Simulation summary

GGA-PBEsol run on plumbous bromide (Pnma, No. 62), keeping the PbCl2 lattice finished: lowest optical-branch frequency at the BZ center (negative for an imaginary mode) = 32.14 cm⁻¹, average high-frequency dielectric constant = 7.435, zero-frequency electronic refractive index (directional average) = 2.727
DFT-LDA run on MnFeCoNi5 (P4/mmm, No. 123), keeping the MnFePtNi5 lattice (remark: doubtful) finished: average DOS within approximately ±0.2 eV of the Fermi level = 1.081 states/eV per atom, spin polarisation of the electronic states near the Fermi level = -22.33 %
BLYP run on LaYAl2O6 (P4/mmm, No. 123), at 1.5 GPa finished: V/N = 10.9 Å³/atom
PET-OMat-S (machine-learned potential) run on EuZn2Ge2 (P4/nmm), +4.5% biaxial strain in the (110) plane finished: E_strained − E_unstrained = 26.18 meV/atom, half-trace of the in-plane stress tensor (compression negative) = 4.306 GPa
GGA-PBEsol run on ordered Sn0.1Ge0.1Si0.8 (R3m, No. 160), (0001)-plane biaxial strain: +0.75% finished: theoretical band gap = 0.00 eV
HSE06 hybrid DFT run on layered perovskite caesium antimony bromide, [1-100] axis strained uniaxially by +2% finished: theoretical E_g^dir = 2.595 eV; vs expt.: unstrained Cs3Sb2Br9 (trigonal, P-3m1): band gap 2.36 eV
DFT-LDA run on HfZr3C2N2 (Cm) finished: a-axis lattice constant = 10.72 angstrom, b-axis length = 3.233 angstrom, unit cell dimension c = 5.595 angstrom, mass density = 8.770 g/cm³, average nearest-neighbor distance = 2.271 angstrom, β angle of the conventional unit cell = 100.0 degrees
GGA-PBE run on LiCuS (F-43m) finished: V/N = 14.4 Å³/atom
PET-MAD-S 1.6 (machine-learned potential) run on palladium ditelluride (P-3m1, No. 164), at 4 GPa (remark: without LO-TO splitting) finished: highest Γ-point phonon frequency = 186 cm⁻¹
GGA-PBEsol run on Zn2SeTe (P3m1), +3% biaxial strain in the (0001) plane, other dimensions held finished: lowest optical-branch frequency at the BZ center (negative for an imaginary mode) = 46.72 cm⁻¹
r2SCAN meta-GGA run on sodium monoxide (Pnma, No. 62) finished: theoretical band gap = 2.68 eV
PBE+D4 run on Hg2TeO3 (Pma2) finished: theoretical band gap = 1.93 eV
GGA-PBEsol run on t-zirconium(IV) oxide, [110] axis strained uniaxially by -1.5% finished: E_strained − E_unstrained = 3.519 meV/atom, axial stress under uniaxial loading (tensile positive) = -6.468 GPa
revPBE run on Hf3Nb3Al2C4 (P-3m1, No. 164) finished: average DOS within approximately ±0.4 eV of the Fermi level = 0.315 states/eV per atom
GGA-PBE run on wurtzite beryllium telluride, (0001)-plane biaxial strain: -1.5% finished: a-axis lattice constant = 3.931 angstrom, unit cell dimension c = 6.618 angstrom, mass density = 5.123 g/cm³, average nearest-neighbor distance = 2.424 angstrom, shortest Te nearest-neighbour distance = 2.424 angstrom, first-shell Te bond distance (max.) = 2.457 angstrom; vs expt.: unstrained BeTe (F-43m): density 5.09 g/cm³
GGA-PBE run on B2 RuTa (Pm-3m, No. 221) finished: V/N = 16.0 Å³/atom; vs expt.: volume 16.19 Å³/atom (diffraction)
DFT-LDA run on WZ indium monophosphide finished: theoretical E_g^dir = 0.568 eV; vs expt.: InP (P63mc): band gap 1.42 eV (nanostructure, 300 K, photoluminescence)
optB88-vdW run on Hf3SiO8 (C2/m) finished: theoretical band gap = 2.71 eV
PW91 run on Fe2Pd (P-6m2, No. 187) finished: average DOS within approximately ±0.2 eV of the Fermi level = 1.082 states/eV per atom, spin polarisation of the electronic states near the Fermi level = -71.87 %, largest local magnetic moment (spin contribution) = 2.833 Bohr magnetons
GGA-PBEsol run on CdCrTe2 (Cm, No. 8) (remark: not the ground state) finished: E_form = 0.03 eV atom⁻¹
GGA-PBEsol run on Sb (Pm-3m) finished: avg. Fermi velocity v_F = 16.20 10⁵ m/s
r2SCAN meta-GGA run on MnFe6Pt (Cmmm, No. 65) finished: magnetic moment = 2.54 Bohr magnetons per atom
PBE+D3(BJ) run on VSnS2Se2 (P3m1, No. 156), (0001)-plane biaxial strain: -1.6% finished: strain perpendicular to the (0001) plane = 1.440 %
PBEsol0 run on WMoO6 (P4mm), -1.5% biaxial strain in the (001) plane, other dimensions held finished: theoretical E_g^dir = 1.892 eV
GGA-PBE run on Cs2PdC2 (P-3m1, No. 164), at 0.5 GPa finished: V/N = 29.6 Å³/atom; vs expt.: Cs2PdC2 (P-3m1) at ambient pressure: volume 29.02 Å³/atom (diffraction)
revPBE run on TiV3O8 (P2/m, No. 10) (remark: doubtful: it includes the strain energy of another functional's geometry) finished: E_form = -2.43 eV atom⁻¹
GGA-PBEsol run on Sr2IrO2S2 (I4/mmm, No. 139) finished: E_form = -1.61 eV atom⁻¹
GGA-PBEsol run on rutile titanium(IV) oxide (P42/mnm, No. 136) finished: lowest optical-branch frequency at the BZ center (negative for an imaginary mode) = 65.78 cm⁻¹
SevenNet-l3i5 (machine-learned potential) run on InGaSeTe (P-6m2, No. 187) (remark: doubtful: it includes the strain energy of another functional's geometry) finished: E_form = -0.38 eV atom⁻¹
HSE06@PBE run on GeSi2N4 (P21/m, No. 11), at 10 GPa finished: theoretical band gap = 5.62 eV
SevenNet-l3i5 (machine-learned potential) run on Ag4In (P-6m2) finished: modulus of rigidity (Hill average) = 12.37 GPa, VRH-averaged elastic modulus E = 35.13 GPa, elastic stiffness constant C11 = 90.76 GPa, elastic stiffness constant C12 = 72.35 GPa, elastic stiffness constant C13 = 58.61 GPa, elastic stiffness constant C33 = 95.48 GPa
GGA-PBE run on AgTlTe (Pnma, No. 62), ε_biax = +1.6% in the (001) plane, all other strains zero finished: E_strained − E_unstrained = 3.192 meV/atom, half-trace of the in-plane stress tensor (compression negative) = 1.074 GPa